DFT results

Q: What does HSEsol give for rutile MgF2?
A: The isotropic shear modulus is 55.2 GPa, the isotropic Young's modulus is 141 GPa, the isotropic Poisson's ratio is 0.278, the elastic constant C11 is 144 GPa, the elastic constant C12 is 95.4 GPa and the elastic constant C13 is 66.7 GPa.
In experiments on it, the shear modulus is 53.9 GPa, the Young's modulus is 136 GPa (surface modulus of uncoated optical substrate), the Poisson's ratio is 0.26 (rutile, single crystal), the C11 is 140.2 GPa (sellaite, single crystal), the C12 is 88 GPa (single crystal) and the C13 is 62.9 GPa (sellaite, single crystal).

Task: estimate the HSE06 result for hexagonal VB2.
Answer: isotropic shear modulus 274 GPa, isotropic Young's modulus 637 GPa, isotropic Poisson's ratio 0.162, elastic constant C11 759 GPa, elastic constant C12 131 GPa and elastic constant C13 125 GPa
In experiments on it, the Young's modulus is 510 GPa.

Q: What does PBE give for alpha-CsCl in Pm-3m?
A: The isotropic shear modulus is 7.43 GPa, the isotropic Young's modulus is 19.0 GPa, the isotropic Poisson's ratio is 0.280, the elastic constant C11 is 32.4 GPa, the elastic constant C12 is 5.5 GPa and the elastic constant C13 is 5.5 GPa.
Experimentally, it has a shear modulus of 10.1 GPa, a Young's modulus of 25 GPa (cubic, polycrystal, 293 K), a Poisson's ratio of 0.265 (CsCl type, 286 K, Hill average from single-crystal constants, ultrasonic pulse), a C11 of 36.44 GPa (single crystal, 298 K) and a C12 of 9.2 GPa (single crystal, 293 K, ultrasonic).

Task: estimate the r2SCANh result for CsCl-type TmCd in Pm-3m.
Answer: isotropic shear modulus 35.6 GPa, isotropic Young's modulus 90.9 GPa, isotropic Poisson's ratio 0.275, elastic constant C11 92.1 GPa, elastic constant C12 54.9 GPa and elastic constant C13 54.9 GPa

Task: estimate the vdW-DF-cx result for KPb2Cl5 in P21/c (remark: it relaxed far from the starting structure).
Answer: isotropic shear modulus 12.4 GPa, isotropic Young's modulus 32.2 GPa, isotropic Poisson's ratio 0.297, elastic constant C11 44.9 GPa, elastic constant C12 21.8 GPa and elastic constant C13 21.4 GPa
In experiments on it, the shear modulus is 11 GPa (G44, approximate) and the Young's modulus is 27 GPa (single crystal, E3, along axis 3, approximate).

Task: estimate the r2SCAN0 result for NaTl-type LiIn.
Answer: isotropic shear modulus 32.9 GPa, isotropic Young's modulus 79.4 GPa, isotropic Poisson's ratio 0.205, elastic constant C11 65.3 GPa, elastic constant C12 34.7 GPa and elastic constant C13 34.7 GPa
Measurements on it find a C11 of 55.89 GPa (single crystal, 293 K, ultrasonic) and a C12 of 41.69 GPa (single crystal, 293 K, ultrasonic).

Q: What does r2SCAN give for BaZnF4 in Cmc21?
A: The isotropic shear modulus is 27.3 GPa, the isotropic Young's modulus is 71.4 GPa, the isotropic Poisson's ratio is 0.307, the elastic constant C11 is 139 GPa, the elastic constant C12 is 44.6 GPa and the elastic constant C13 is 67.3 GPa.

Q: What does PBE+D3 give for rock-salt RbF in Fm-3m?
A: The isotropic shear modulus is 14.0 GPa, the isotropic Young's modulus is 35.8 GPa, the isotropic Poisson's ratio is 0.282, the elastic constant C11 is 57.7 GPa, the elastic constant C12 is 12.2 GPa and the elastic constant C13 is 12.2 GPa.
As measured, it has a shear modulus of 13 GPa (rocksalt), a Young's modulus of 33.35 GPa (NaCl structure, polycrystal, 298 K, Voigt-Reuss-Hill average of single-crystal constants, from single-crystal elastic constants), a Poisson's ratio of 0.276 (298.15 K), a C11 of 57 GPa (rock salt, single crystal) and a C12 of 12.5 GPa (rock salt, single crystal).

Task: estimate the SCAN result for α-Zr in P63/mmc.
Answer: isotropic shear modulus 38.0 GPa, isotropic Young's modulus 101 GPa, isotropic Poisson's ratio 0.323, elastic constant C11 151 GPa, elastic constant C12 62.6 GPa and elastic constant C13 66.1 GPa
Measurements on Zr (P63/mmc) find a shear modulus of 36 GPa (polycrystal, 298 K, arc-melted sponge Zr, dynamic), a Young's modulus of 94.5 GPa (hexagonal, 298 K), a Poisson's ratio of 0.35 (α (hcp), 298 K), a C11 of 143.4 GPa (single crystal, ultrasonic), a C12 of 72.8 GPa (single crystal, ultrasonic) and a C13 of 65.3 GPa (single crystal, ultrasonic).

Q: What does B3LYP give for cubic AlP?
A: The isotropic shear modulus is 54.0 GPa, the isotropic Young's modulus is 133 GPa, the isotropic Poisson's ratio is 0.235, the elastic constant C11 is 134 GPa, the elastic constant C12 is 58.8 GPa and the elastic constant C13 is 58.8 GPa.

Q: What does BEEF-vdW give for sinoite (Si2ON2)?
A: The isotropic shear modulus is 96.6 GPa, the isotropic Young's modulus is 231 GPa, the isotropic Poisson's ratio is 0.193, the elastic constant C11 is 300 GPa, the elastic constant C12 is 70.6 GPa and the elastic constant C13 is 46.6 GPa.
Measurements on it find a shear modulus of 92 GPa (ceramic, hot-pressed), a Young's modulus of 220 GPa (ceramic, hot-pressed) and a Poisson's ratio of 0.2 (polycrystal, 100% dense, ultrasonic pulse-echo overlap and resonance).

Q: What does rVV10 give for Mn3Sn in P63/mmc?
A: The isotropic shear modulus is 60.1 GPa, the isotropic Young's modulus is 158 GPa, the isotropic Poisson's ratio is 0.317, the elastic constant C11 is 257 GPa, the elastic constant C12 is 100 GPa and the elastic constant C13 is 74.6 GPa.
Experimentally, it has a C13 of 18.1 GPa (hexagonal kagome, antiferromagnetic, single crystal, 300 K, resonant ultrasound spectroscopy).

Task: estimate the rev-vdW-DF2 result for scheelite-type BaWO4 in I41/a.
Answer: isotropic shear modulus 26.0 GPa, isotropic Young's modulus 68.4 GPa, isotropic Poisson's ratio 0.316, elastic constant C11 97.4 GPa, elastic constant C12 56.7 GPa and elastic constant C13 43.1 GPa

Task: estimate the rev-vdW-DF2 result for spinel ZnGa2O4 in Fd-3m.
Answer: isotropic shear modulus 79.4 GPa, isotropic Young's modulus 207 GPa, isotropic Poisson's ratio 0.304, elastic constant C11 242 GPa, elastic constant C12 143 GPa and elastic constant C13 143 GPa
When it is measured, the Young's modulus is 227 GPa (polycrystal).

Q: What does r2SCAN give for W5B21 in P63/m?
A: The isotropic shear modulus is 256 GPa, the isotropic Young's modulus is 596 GPa and the isotropic Poisson's ratio is 0.162.

Task: estimate the optB86b-vdW result for cubic SrTiO3 in Pm-3m.
Answer: isotropic shear modulus 117 GPa, isotropic Young's modulus 288 GPa, isotropic Poisson's ratio 0.235, elastic constant C11 340 GPa, elastic constant C12 102 GPa and elastic constant C13 102 GPa
As measured, it has a shear modulus of 115 GPa, a Young's modulus of 285 GPa, a Poisson's ratio of 0.23, a C11 of 322 GPa (cubic perovskite, resonant ultrasound spectroscopy) and a C12 of 100.64 GPa (cubic, single crystal, 298 K).